Lattice constant a, by material and method

BiTeI (P3m1): expt.: 4.336 Å; 4.31 Å (CdI2 type (C6)) | calculated: DFT (PBEsol) 4.336 Å; DFT-LDA 4.3 Å; r2SCAN meta-GGA 4.396 Å; PBE0 4.382 Å; HSE06 hybrid DFT 4.381 Å
K4Ru2OCl10 (I4/mmm): expt.: 7.1 Å (tetragonal, single crystal, X-ray diffraction); 7.122 Å (296 K, X-ray diffraction) | calculated: HSE06 hybrid DFT 7.263 Å; DFT (PBEsol) 7.107 Å
cinnabar-type HgO: expt.: 3.577 Å (trigonal) | calculated: PBE+D3(BJ) 3.638 Å
ZrBr3 (P63/mcm): expt.: 6.728 Å (single crystal, X-ray diffraction) | calculated: PBE+D3(BJ) 6.718 Å; r2SCAN+D3(BJ) 6.77 Å
Cs2PdCl6 (Fm-3m): expt.: 10.16 Å (K2PtCl6 type) | calculated: r2SCAN meta-GGA 10.3 Å; DFT (PBEsol) 10.16 Å
LaNiSi (I41md): expt.: 4.178 Å (powder XRD) | calculated: DFT (PBE) 4.19 Å; DFT (PBEsol) 4.142 Å; DFT-LDA 4.113 Å; r2SCAN meta-GGA 4.192 Å
Cs3TlF6 (I4/mmm): expt.: 6.79 Å (diffraction) | calculated: r2SCAN meta-GGA 6.867 Å
Cu9In4 (P-43m): expt.: 9.097 Å (cubic) | calculated: DFT (PBEsol) 9.047 Å
CsFeMo2O8 (P-3m1): expt.: 5.605 Å (single crystal, single-crystal X-ray diffraction) | calculated: r2SCAN meta-GGA 5.72 Å; PBE+U 5.768 Å
EuRhGe3 (I4mm): expt.: 4.413 Å | calculated: DFT (PBEsol) 4.362 Å
r-BS (R-3m): expt.: 3.059 Å (rhombohedral r-BS, hexagonal setting, powder X-ray diffraction) | calculated: r2SCAN+D3(BJ) 3.043 Å; r2SCAN+rVV10 3.048 Å
LiEuH3 (Pm-3m): expt.: 3.796 Å (inverse perovskite, X-ray diffraction); 3.788 Å (diffraction) | calculated: DFT (PBEsol) 3.653 Å